Calculations on PbGePAs in R3m with rev-vdW-DF2 yield a calculated band gap of 0.2 eV.
With EAM (force field), we obtain for PtCuAl in F-43m a volume of 16 Å³ per atom.
With MACE-MPA-0 (machine-learned potential), we obtain for W3C in Pnma (-2.4% biaxial strain in the (010) plane) an energy relative to the unstrained cell of 17.89 meV/atom and a mean in-plane stress, positive in tension of -7.977 GPa.
With MACE-MPA-0 (machine-learned potential), we obtain for In2Ga2AlAs5 in C2 a volume of 26 Å³ per atom.
With rSCAN, we obtain for W3ZrSe4Te4 in P3m1 (remark: doubtful: it includes the strain energy of another functional's geometry) an energy of formation of -0.5 eV per atom.
With MACE-MPA-0 (machine-learned potential), we obtain for Ba2PbZrO6 in P4/mmm an elastic constant C44 of 57.91 GPa.
Calculations on YTiGe in P4/nmm (-2.4% biaxial strain in the (001) plane) with DFT (PBEsol) yield a lattice constant a of 3.915 Å, a lattice constant c of 7.709 Å, a density of 5.886 g/cm³, a mean distance to the nearest neighbour of 2.768 Å, a shortest distance from Ge to its first shell of neighbours of 2.714 Å and a longest distance from Ge to its first shell of neighbours of 3.168 Å. Experiment gives unstrained YTiGe (P4/nmm) a = 4.049, c = 7.63 Å (diffraction).
Calculations on Ga2AlAs3 in I-4m2 (+1% biaxial strain in the (001) plane) with r2SCAN meta-GGA yield a volume of 23 Å³ per atom.
Calculations on SiSn in Imm2 with DFT (PBE) yield a volume of 29 Å³ per atom.
Calculations on a two-dimensional crystal of InS (indium monosulfide) (+1% biaxial strain in its plane) with DFT-LDA yield an electron affinity of 4.0 eV.
With vdW-DF-cx, we obtain for CdHgSSe in R3m (-1.5% biaxial strain in the (0001) plane) a volume of 26 Å³ per atom.
With DFT (PBEsol), we obtain for HfSiCSn in P3m1 a density of states at the Fermi level of 0.680 states/eV per atom.